Simulation summary

As measured, UO2 (Fm-3m) has a C44 of 62 GPa (fluorite, single crystal, 298 K).
Q: What does r²SCAN give for uraninite (UO$_2$)?
A: The elastic constant C33 is 371 GPa, the elastic constant C44 is 66.2 GPa and the elastic constant C66 is 66.2 GPa.

Q: What does PBE+U give for Co3O4 (Fd-3m)?
A: The elastic constant C33 is 285 GPa, the elastic constant C44 is 103 GPa and the elastic constant C66 is 103 GPa.

In experiments on CuI (F-43m), the C44 is 18.2 GPa (sphalerite).
Task: estimate the vdW-DF3-opt2 result for gamma-CuI (F$\bar{4}$3m).
Answer: elastic constant C33 54.6 GPa, elastic constant C44 20.9 GPa and elastic constant C66 20.9 GPa

Q: What does revPBE give for Cr$_3$C$_2$ (Pnma)?
A: The elastic constant C33 is 476 GPa, the elastic constant C44 is 228 GPa and the elastic constant C66 is 233 GPa.

In the lab, PbS (Fm-3m) shows a C44 of 23 GPa (300 K).
Q: What does B3LYP give for galena (PbS) (Fm-3m)?
A: The elastic constant C33 is 117 GPa, the elastic constant C44 is 22.6 GPa and the elastic constant C66 is 22.6 GPa.

Measurements on PbTe (Fm-3m) find a C44 of 13.43 GPa (rock salt, 300 K).
Task: estimate the PBE+D3 result for rock-salt PbTe (Fm$\bar{3}$m).
Answer: elastic constant C33 124 GPa, elastic constant C44 14.1 GPa and elastic constant C66 14.1 GPa

Experimentally, PbMoO4 (I41/a) has a C33 of 92 GPa (wulfenite, 298 K), a C44 of 26.7 GPa (single crystal) and a C66 of 35.4 GPa (single crystal, 293 K).
Task: estimate the vdW-DF2 result for scheelite-type PbMoO$_4$.
Answer: elastic constant C33 85.8 GPa, elastic constant C44 25.0 GPa and elastic constant C66 34.1 GPa

Q: What does HSE06+D3 give for SrGeO3 (Pm-3m)?
A: The elastic constant C33 is 362 GPa, the elastic constant C44 is 170 GPa and the elastic constant C66 is 170 GPa.

Q: What does r²SCAN give for wolframite-type InNbO$_4$?
A: The elastic constant C33 is 295 GPa, the elastic constant C44 is 69.9 GPa and the elastic constant C66 is 59.6 GPa.

Experimentally, CdGeAs2 (I-42d) has a C33 of 83.4 GPa (tetragonal, single crystal, 298 K), a C44 of 42.1 GPa (tetragonal, single crystal, 298 K) and a C66 of 40.8 GPa (chalcopyrite, single crystal, 290 K, ultrasonic wave velocity).
Task: estimate the SCAN result for chalcopyrite CdGeAs$_2$ (I$\bar{4}$2d).
Answer: elastic constant C33 82.8 GPa, elastic constant C44 42.2 GPa and elastic constant C66 40.2 GPa

When KMgF3 (Pm-3m) is measured, the C44 is 49.83 GPa.
Task: estimate the optB86b-vdW result for cubic perovskite KMgF$_3$.
Answer: elastic constant C33 137 GPa, elastic constant C44 47.3 GPa and elastic constant C66 47.3 GPa

Measurements on LiIn (Fd-3m) find a C44 of 26.66 GPa (single crystal, 293 K, ultrasonic).
Q: What does r2SCANh give for B32 LiIn?
A: The elastic constant C33 is 54.2 GPa, the elastic constant C44 is 42.0 GPa and the elastic constant C66 is 42.0 GPa.